{"compound": "Cd1 Hg1 S4 Zn2", "space_group": "P3m1, #156", "system": "(0001) biaxial strain, ε = -1%", "method": "GGA-PBE", "volume [Å³/atom]": 22.9}
{"compound": "Eu2 Se1 Te1", "space_group": "R-3m, #166", "method": "SevenNet-0 (machine-learned potential)", "formation energy [eV/atom]": -1.87}
{"compound": "As3 Ga2 In4 P3", "space_group": "Cm, #8", "system": "under +5.4% shear between [001] and [010]", "method": "HSE06+D3(BJ)", "theoretical band gap [eV]": 0.91}
{"compound": "Ge1 Pt2 Si1", "space_group": "Pmc21, #26", "method": "GGA-PBEsol", "formation energy [eV/atom]": -0.58}
{"compound": "Mg1 O2 Zn1", "space_group": "P-3m1, #164", "system": "+1.2% uniaxial deformation along [11-20]", "method": "GGA-PBEsol", "volume [Å³/atom]": 9.6}
{"compound": "Pb3 S2 Se1", "space_group": "P-3m1, #164", "system": "-0.75% uniaxial deformation along [11-20]", "method": "GGA-PBEsol", "lattice constant a [Å]": 4.216, "lattice constant c [Å]": 20.75, "density [g/cm³]": 7.986, "mean distance to the nearest neighbour [Å]": 2.972, "shortest distance from Pb to its first shell of neighbours [Å]": 2.950, "longest distance from Pb to its first shell of neighbours [Å]": 3.036}
{"compound": "Sn2Pb2Se3Te", "space_group": "P4/mmm", "method": "LDA", "remark": "without LO-TO splitting", "highest zone-center phonon frequency [cm-1]": 112}
{"compound": "Mo1 Re1 S8 W2", "space_group": "P3m1, #156", "system": "pressure: 4 GPa", "method": "GGA-PBE", "density of states within about 0.4 eV of the Fermi level [states/eV per atom]": 0.238}
{"compound": "Al1 As2 B1", "space_group": "Amm2, #38", "method": "r2SCAN+rVV10", "remark": "doubtful: it includes the strain energy of another functional's geometry", "formation energy [eV/atom]": 0.31}
{"compound": "S1 Te3 Ti2", "system": "isolated sheet, under an in-plane biaxial strain of +3%", "method": "GGA-PBEsol", "mean distance to the nearest neighbour [Å]": 2.593, "height between the outermost atoms [Å]": 3.719, "shortest distance from S to its first shell of neighbours [Å]": 2.403, "longest distance from S to its first shell of neighbours [Å]": 2.409}
{"compound": "Be3VO4", "space_group": "Pm-3m", "method": "GGA-PBEsol", "shear modulus (Hill average) [GPa]": 109.0, "Young's modulus (Hill average) [GPa]": 282.0, "highest zone-centre vibration of the computed cell [cm⁻¹]": 800.6, "largest spin moment on one atom [μB]": 1.745, "Poisson's ratio (Hill average)": 0.293, "longitudinal speed of sound in a polycrystal [km/s]": 9.595}
{"compound": "F1 Nb1 P1", "space_group": "Cmmm, #65", "system": "-3.6% uniaxial deformation along [010]", "method": "GGA-PBEsol", "lattice constant a [Å]": 7.681, "lattice constant b [Å]": 8.881, "lattice constant c [Å]": 2.747, "density [g/cm³]": 5.064, "mean distance to the nearest neighbour [Å]": 2.248, "shortest distance from Nb to its first shell of neighbours [Å]": 2.166}
{"compound": "Mo1 S2 Se1 Te1 W1", "system": "isolated sheet", "method": "GGA-PBE", "remark": "doubtful", "ionization energy [eV]": 5.78}
{"compound": "Cl6 Na2 Pt1", "space_group": "Fm-3m, #225", "method": "GGA-PBE", "volume [Å³/atom]": 25.7}
{"compound": "chromium disilicide (CrSi2)", "space_group": "P6422, #181", "method": "r²SCAN", "mean electron effective mass [m_e]": 0.88, "experiment": "electron mass 12 m_e (C40, density-of-states)"}
{"compound": "Au2 Hg1 Se4 Sn1", "space_group": "I-42m, #121", "method": "MACE-MPA-0 (machine-learned potential)", "remark": "without LO-TO splitting", "highest zone-center phonon frequency [cm-1]": 177}
{"compound": "orthorhombic perovskite barium metatitanate", "system": "+3% uniaxial deformation along [010]", "method": "GGA-PBE", "static dielectric constant": 42.1, "experiment": "unstrained BaTiO3 (orthorhombic perovskite, Amm2): static permittivity 800 (213 to 268 K, approximate, below 100 MHz)"}
{"compound": "As2 Cl12 Cs4 Ni1", "space_group": "R-3m, #166", "method": "GGA-PBEsol", "volume [Å³/atom]": 27.6}
{"compound": "cesium titanium(IV) chloride (Cs2TiCl6)", "space_group": "Fm-3m, #225", "system": "pressure: 4.5 GPa", "method": "GGA-PBEsol", "theoretical smallest direct gap [eV]": 2.148}
{"compound": "beta-brass (CuZn)", "space_group": "Pm-3m, #221", "method": "GGA-PBE", "remark": "doubtful", "mean Fermi velocity [10⁵ m/s]": 13.40}
{"compound": "Cr1 Cu1 S4 Ti1", "space_group": "Ima2, #46", "method": "BLYP", "remark": "doubtful: it includes the strain energy of another functional's geometry", "formation energy [eV/atom]": -1.02}
{"compound": "Sr2RuNbO6", "space_group": "P4/mmm", "method": "GGA-PBEsol", "net magnetic moment [μB/atom]": 0.10}
{"compound": "Al1 Co2 Ru1", "space_group": "Fm-3m, #225", "method": "GGA-PBE", "net magnetic moment [μB/atom]": 1.02}
{"compound": "Y6Ni16Si7", "space_group": "Fm-3m", "method": "GGA-PBE", "net magnetic moment [μB/atom]": 0.00}
{"compound": "Mo1 S8 Ti1 W2", "space_group": "Pmm2, #25", "method": "GFN1-xTB (tight binding)", "lowest optical phonon at the zone centre (negative if imaginary) [cm⁻¹]": 20.97}
{"compound": "Cs2 F1 I1", "space_group": "P4/mbm, #127", "method": "vdW-DF-C09", "formation energy [eV/atom]": -2.46}
{"compound": "magnesium silicon nitride (MgSiN2)", "space_group": "P3m1, #156", "method": "GGA-PBE", "shear modulus (Hill average) [GPa]": 82.14, "Young's modulus (Hill average) [GPa]": 208.3, "elastic constant C11 [GPa]": 285.2, "elastic constant C12 [GPa]": 103.6, "elastic constant C13 [GPa]": 64.43, "experiment": "MgSiN2 (Pna21): shear modulus 113 GPa (powder), Young's modulus 281 GPa (powder)"}
{"compound": "titanium(IV) oxide-II", "space_group": "Pbcn, #60", "system": "+0.8% uniaxial deformation along [001]", "method": "MACE-MPA-0 (machine-learned potential)", "energy relative to the unstrained cell [meV/atom]": 0.511, "uniaxial stress, positive in tension [GPa]": 1.919}
{"compound": "Co2 Ir1 Ta1", "space_group": "P4/mmm, #123", "system": "pressure: 15 GPa", "method": "GGA-PBEsol", "lattice constant a [Å]": 3.670, "lattice constant c [Å]": 3.602, "density [g/cm³]": 16.81, "mean distance to the nearest neighbour [Å]": 2.571, "shortest distance from Co to its first shell of neighbours [Å]": 2.571, "longest distance from Co to its first shell of neighbours [Å]": 2.595}
{"compound": "RbTl7Mn2O6", "space_group": "C2/m", "method": "PBE+U", "formation energy [eV/atom]": -0.98}
{"compound": "Nb2 W3", "space_group": "Fmmm, #69", "method": "GGA-PBE", "theoretical band gap [eV]": 0.00}
{"compound": "PbCdSe2", "space_group": "P3m1", "method": "TPSS", "theoretical band gap [eV]": 1.16}